First-principles data

* HfSSe in P-3m1: PBE+D3(BJ) a-axis lattice constant 3.664 Å, c 11.86 Å, mass density 6.976 g/cm3, avg. NN distance rNN 2.583 Å, mean layer spacing 5.929 Å [observed: a = 3.694 Å (CdI2 type)]
* orthorhombic ScHO2 in Cmc2_1, orthorhombic, 2D form, 3 layers: optB88-vdW valence band maximum below the vacuum level 5.59 eV
* tetragonal NiRu (110) surface in P4/mmm, tetragonal, 10.9 Å film: r²SCAN+rVV10 (remark: doubtful: it includes the strain energy of another functional's geometry) surface energy per unit area 3.17 J/m²
* rock-salt LiCl (001) surface, 15.4 Å film: GGA-PBE surface energy per unit area 0.12 J/m²
* monoclinic La3LuO6 (010) surface in Cm, monoclinic, 7.7 Å film: GGA-PBE (remark: doubtful: it includes the strain energy of another functional's geometry) surface energy per unit area 0.90 J/m²
* Ga2Al2N3P in P3m1, neutral Li interstitial, 32-atom cell: GGA-PBEsol DOS near EF (about ±0.4 eV) 0.117 states/eV per atom
* YCI, Y-site Sc (ScY) in a sheet, 1 in 8: RPBE DOS near EF (about ±0.4 eV) 0.265 states/eV per atom
* hexagonal TiCuSb (10-10) surface in P6_3/mmc, hexagonal, 7.8 Å film: GGA-PBEsol DOS near EF (about ±0.2 eV) 0.863 states/eV per atom
* thortveitite-type In2Ge2O7, O-site N (NO) (site 2 of 3), 4.76% N: GGA-PBE total magnetic moment per cell 1 μ_B
* cubic KAgGeF6 in F-43m, cubic: PBEsol+D3(BJ) computed largest spacing between adjacent energy levels near the Fermi level 2.164 eV, computed HOMO-LUMO energy gap ΔEHL 2.164 eV
* SnSi2Ge3 in Imm2, (010) surface, 18.0 Å film, hydrogen-capped: SevenNet-0 (machine-learned potential) E_surf with the bulk solid and H2 molecules as reference states 0.063 J/m²
* PbCd2Zn3Se6 in Cm, neutral Cd vacancy (site 1 of 2), 36-atom cell, from the pure elements: MACE-MPA-0+D3(BJ) (machine-learned potential) ΔEf 1.87 eV
* InTe in P63/mmc: HSE06@PBE computed energy band gap 0.71 eV [observed: InTe (P63/mmc): band gap 1.8 eV (film, 2 layers, scanning tunnelling spectroscopy)]
* rhombohedral InGaAl2Se6 in R3, rhombohedral: GGA-PBEsol V/N 21.8 Å³ per atom
* 3C-GaP (110) surface, 5.8 Å film: PET-OMat-S (machine-learned potential) surface energy per unit area 0.79 J/m² [observed: surface energy 0.94 J/m² ((110) face, fracture energy, fracture experiments)]
* tetragonal ordered Sr0.5Ca0.5 (110) surface in P4/mmm, tetragonal, 11.5 Å film: GGA-PBE work function φ 2.53 eV